{"compound": "tetragonal CaMg2NBi", "space_group": "#123", "method": "PBEsol", "lowest optical phonon at the zone centre (negative if imaginary) [cm⁻¹]": 81.87, "reflectance at 589 nm [%]": 41.96, "refractive index at 589 nm": 4.211, "extinction coefficient at 589 nm": 1.367, "refractive index at 193 nm": 1.287, "extinction coefficient at 193 nm": 2.146}
{"compound": "tetragonal HfZrRh2As2", "space_group": "#115", "method": "PBEsol+U", "elastic Debye temperature [K]": 325.8}
{"compound": "zircon (ZrSiO4)", "method": "HSE06", "calculated band gap [eV]": 6.45, "experiment": "band gap 6.5 eV (body-centred tetragonal, approximate experimental value)"}
{"compound": "orthorhombic Ti3PtN", "space_group": "#47", "method": "HSE06", "calculated band gap [eV]": 0.00}
{"compound": "TiNbGaAl", "space_group": "Pmmm", "method": "HSE06", "density of states within about 0.2 eV of the Fermi level [states/eV per atom]": 0.397, "mean Fermi velocity [10⁵ m/s]": 6.471}
{"compound": "rhombohedral RbZnCdBO3Cl2", "space_group": "#146", "method": "PBEsol", "mean electron mass [m_e]": 0.52}
{"compound": "Ag", "space_group": "Fm-3m", "system": "+0.75% biaxial strain in the (110) plane", "method": "SCC-DFTB (tight binding)", "density of states within about 0.2 eV of the Fermi level [states/eV per atom]": 0.339, "mean Fermi velocity [10⁵ m/s]": 11.66, "energy relative to the unstrained cell [meV/atom]": 0.685, "mean in-plane stress, positive in tension [GPa]": 0.817}
{"compound": "tetragonal TaTiW6", "space_group": "#123", "method": "MACE-MPA-0 (machine-learned potential)", "shear modulus (Hill average) [GPa]": 119.3, "Young's modulus (Hill average) [GPa]": 317.7, "elastic constant C11 [GPa]": 466.1, "elastic constant C12 [GPa]": 260.6, "elastic constant C13 [GPa]": 215.3, "elastic constant C33 [GPa]": 513.4}
{"compound": "monoclinic GaScIn2N4", "space_group": "#8", "system": "-1% biaxial strain parallel to (100)", "method": "DD-r2SCANH", "calculated band gap [eV]": 2.45}
{"compound": "BaZnO2", "space_group": "P3121", "system": "-1.2% uniaxial strain along [0001]", "method": "r²SCAN", "mean transverse strain [%]": 0.386}
{"compound": "monoclinic Ag2B2TeS2Se", "space_group": "#5", "system": "+3.6% biaxial strain parallel to (001), zero out-of-plane strain", "method": "r²SCAN", "static permittivity": 12.7}
{"compound": "rhombohedral KLi2Sb", "space_group": "#160", "method": "BLYP", "elastic constant C33 [GPa]": 33.11, "elastic constant C44 [GPa]": 2.90, "Poisson's ratio (Hill average)": 0.247}
{"compound": "HfSeTe", "space_group": "P-3m1", "method": "optB88-vdW", "lowest optical phonon at the zone centre (negative if imaginary) [cm⁻¹]": 12.90}
{"compound": "tetragonal LuMo5", "space_group": "#123", "system": "constrained to the LaMo5 lattice", "method": "LDA", "density of states within about 0.2 eV of the Fermi level [states/eV per atom]": 0.845}
{"compound": "tetragonal Bi2O2Se", "space_group": "#139", "method": "optB88-vdW", "energy of formation [eV/atom]": -1.11, "experiment": "formation enthalpy -437.7 kJ/mol (298 K, temperature dependence of measured decomposition pressure)"}
{"compound": "orthorhombic Ba2CaS3", "space_group": "#71", "method": "r²SCAN", "density [g/cm³]": 3.815, "mean distance to the nearest neighbour [Å]": 3.017, "lattice constant a [Å]": 4.343, "lattice constant b [Å]": 6.251, "lattice constant c [Å]": 13.18, "mean distance from the Ca site to its 6 nearest neighbours [Å]": 2.998}
{"compound": "Ga2AlBN4", "space_group": "P-42m", "system": "+1.5% shear strain between [100] and [001]", "method": "HSE06+BSE", "refractive index at 589 nm with excitons": 2.402}
{"compound": "monoclinic ordered HfTe0.5Se2.5", "space_group": "#6", "method": "rVV10", "density of states within about 0.4 eV of the Fermi level [states/eV per atom]": 0.178, "shear modulus (Hill average) [GPa]": 16.53, "Young's modulus (Hill average) [GPa]": 42.43, "highest zone-centre vibration of the computed cell [cm⁻¹]": 235.0, "energy of mixing from HfSe3 and HfTe3 in the P21/m structure [meV/atom]": -6.498, "Poisson's ratio (Hill average)": 0.283}
{"compound": "SrCaO2", "space_group": "I41/amd", "system": "+1.5% uniaxial strain along [110]", "method": "rigid-ion Morse (force field)", "energy relative to the unstrained cell [meV/atom]": 1.102, "uniaxial stress, positive in tension [GPa]": 1.555}
{"compound": "monoclinic Zn3Al", "space_group": "#12", "system": "+2% biaxial strain parallel to (010), zero out-of-plane strain", "method": "HISS", "calculated band gap [eV]": 0.00}
{"compound": "monoclinic Ti2Ni3", "space_group": "#12", "method": "SOGGA11", "energy of formation [eV/atom]": -0.35}
{"compound": "orthorhombic V5Ni", "space_group": "#65", "method": "HSE06", "volume [Å³/atom]": 12.5}
{"compound": "trigonal BaSi2", "space_group": "P-3m1", "system": "-1.5% biaxial strain in the (10-10) plane", "method": "r2SCAN+rVV10+SOC", "density of states within about 0.2 eV of the Fermi level [states/eV per atom]": 0.325, "mean Fermi velocity [10⁵ m/s]": 5.858, "energy relative to the unstrained cell [meV/atom]": 3.632, "mean in-plane stress, positive in tension [GPa]": -1.594}
{"compound": "orthorhombic WCu2Ni", "space_group": "#47", "method": "PBEsol", "remark": "doubtful", "mean Fermi velocity [10⁵ m/s]": 3.518}
{"compound": "rhombohedral ordered Ge0.25Si0.75", "space_group": "#148", "system": "+0.5% biaxial strain parallel to (0001)", "method": "PBEsol", "density of states within about 0.2 eV of the Fermi level [states/eV per atom]": 0.144, "energy relative to the unstrained cell [meV/atom]": 0.513, "mean in-plane stress, positive in tension [GPa]": 0.868}
{"compound": "PbSi5C6", "space_group": "P31m", "method": "r²SCAN", "remark": "doubtful", "mean electron mass [m_e]": 0.79}
{"compound": "monoclinic Ba2Rh2Si3Ge3", "space_group": "#5", "method": "PBEsol", "volume [Å³/atom]": 19.7}
{"compound": "Ga2SeTe2", "space_group": "Cc", "system": "-1.5% biaxial strain in the (010) plane, other dimensions held", "method": "r²SCAN", "remark": "without LO-TO splitting", "top optical phonon [cm-1]": 274}
{"compound": "In2Al3Sb5", "space_group": "Imm2", "method": "r²SCAN", "volume [Å³/atom]": 31.6}
{"compound": "cubic Ta6RuCo", "space_group": "#200", "method": "HISS", "calculated band gap [eV]": 0.00}
{"compound": "Y2CuGa", "space_group": "Fm-3m", "method": "MS0", "density of states within about 0.2 eV of the Fermi level [states/eV per atom]": 0.625, "mean Fermi velocity [10⁵ m/s]": 3.263}
{"compound": "tetragonal CuAgHgSnS4", "space_group": "#82", "system": "+2.25% biaxial strain parallel to (001)", "method": "r²SCAN", "lattice constant a [Å]": 5.866, "lattice constant c [Å]": 10.77, "density [g/cm³]": 5.546, "mean distance to the nearest neighbour [Å]": 2.387, "shortest distance from Sn to its first shell of neighbours [Å]": 2.446, "longest distance from Sn to its first shell of neighbours [Å]": 2.446}